[DFT-LDA] CaZn2O3 in P3m1: theoretical E_gap = 1.22 eV
[PET-OMat-S (machine-learned potential)] orthorhombic Ni4AuFe2 in Imm2, orthorhombic: ΔEf = 0.03 eV atom⁻¹
[WC] beta-GaCo, 15 GPa: electronic DOS in a window of about ±0.2 eV centered on the Fermi energy = 0.646 states/eV per atom, ⟨vF⟩ = 2.770 10⁵ m/s
[r2SCAN meta-GGA] tetragonal Ir6PtNi in P4/nmm, tetragonal: ρ = 20.77 g/cm³, mean nearest-neighbor separation = 2.675 Å, lattice parameter along the a axis = 3.831 Å, c = 15.33 Å, ⟨dNN⟩ (Ir site, 12-fold coordination) = 2.710 Å
[DFT (PBEsol)] TaFe2P2 in P-3m1: electronic DOS in a window of about ±0.2 eV centered on the Fermi energy = 0.967 states/eV per atom
[r2SCAN meta-GGA] cubic Ni4LaMg in F-43m, cubic, biaxial ε∥ = +1.5%, (001) plane: electronic DOS in a window of about ±0.2 eV centered on the Fermi energy = 0.907 states/eV per atom, energy relative to the unstrained structure = 2.859 meV atom⁻¹, ⟨σ∥⟩ (tension positive) = 2.201 GPa
[vdW-DF-C09] tetragonal CuIrBa2O6 in I4/m, tetragonal, biaxial ε∥ = +3%, (100) plane (remark: doubtful: a missing or small moment may come from starting with too little spin, or none): net magnetic moment μ = 0.00 μ_B/atom
[DFT (PBEsol)] NbNiSi3 in Cmmm, +1.6% uniaxial strain along [001]: electronic DOS in a window of about ±0.2 eV centered on the Fermi energy = 0.489 states/eV per atom, energy relative to the unstrained structure = 2.164 meV atom⁻¹, uniaxial stress (tension positive) = 3.083 GPa
[DFT (PBEsol)] tetragonal Al3CoPtRu in P4mm, tetragonal, biaxial ε∥ = -1.5%, (001) plane: perpendicular strain ε⊥ along the (001) normal = 1.285 %
[MACE-MPA-0 (machine-learned potential)] tetragonal InZn2PN4 in I-4, tetragonal: shear modulus (VRH average) = 74.04 GPa, VRH-averaged elastic modulus E = 189.6 GPa, elastic modulus C11 = 214.0 GPa, elastic modulus C12 = 108.3 GPa, elastic modulus C13 = 113.9 GPa, elastic modulus C33 = 194.1 GPa
[WC] tetragonal Pd2PtCo in I-4m2, tetragonal: electronic DOS in a window of about ±0.2 eV centered on the Fermi energy = 1.223 states/eV per atom, ⟨vF⟩ = 2.893 10⁵ m/s, near-EF spin polarization = -46.11 %, maximum site-projected spin moment = 2.069 μ_B
[AM05] orthorhombic AuIn3Ag12 in Fmm2, orthorhombic (remark: doubtful: it includes the strain energy of another functional's geometry): ΔEf = -0.07 eV atom⁻¹
[DFT (PBEsol)] rhombohedral SrPbPBr in R3m, rhombohedral, at the lattice parameters of BaSrPBr: elastic modulus C33 = 14.14 GPa, elastic modulus C44 = 8.58 GPa, isotropic Poisson ratio (VRH) = 0.193, longitudinal sound speed in the polycrystalline material = 2.354 km s⁻¹, polycrystalline shear wave velocity = 1.453 km s⁻¹, ΘD (elastic) = 148.1 K
[r²SCAN+rVV10] tetragonal GaPt5As in P4/mmm, tetragonal: electronic DOS in a window of about ±0.2 eV centered on the Fermi energy = 0.154 states/eV per atom
[r2SCAN meta-GGA] cubic Rh3Ir in Pm-3m, cubic: ΔEf = -0.01 eV atom⁻¹
[r2SCAN meta-GGA] hexagonal Fe3UB2 in P6/mmm, hexagonal, biaxial ε∥ = +3%, (0001) plane: average volume per atom = 10.9 Å3/atom [expt.: unstrained Fe3UB2 (P6/mmm): volume = 11.04 Å³/atom (diffraction)]
[HSE06 hybrid DFT] orthorhombic NbCs3O2S2 in Imm2, orthorhombic: theoretical E_gap = 4.03 eV
[DFT-LDA] rock-salt GaN in Fm-3m, -0.75% biaxial strain in the (110) plane: energy relative to the unstrained structure = 2.029 meV atom⁻¹, ⟨σ∥⟩ (tension positive) = -4.405 GPa
[TASK] orthorhombic AlZn2CuTe4 in Aem2, orthorhombic: theoretical E_gap = 1.99 eV
[r2SCAN meta-GGA] tetragonal Bi3In3Pd in I4mm, tetragonal (remark: doubtful): electronic DOS in a window of about ±0.2 eV centered on the Fermi energy = 0.447 states/eV per atom
[HSE06 hybrid DFT] rhombohedral MnLa2CdO6 in R3, rhombohedral, ordered, space group R3, 71% unlike pairs: net magnetic moment μ = 0.30 μ_B/atom
[LAK] PbMoF6 in P312 (remark: doubtful: it includes the strain energy of another functional's geometry): ΔEf = -2.83 eV atom⁻¹
[HISS] tetragonal GaHgZnV in I4/mmm, tetragonal: theoretical E_gap = 0.00 eV
[SOGGA] Fe4CoNi3B4 in Amm2 (remark: doubtful: it includes the strain energy of another functional's geometry): ΔEf = -0.35 eV atom⁻¹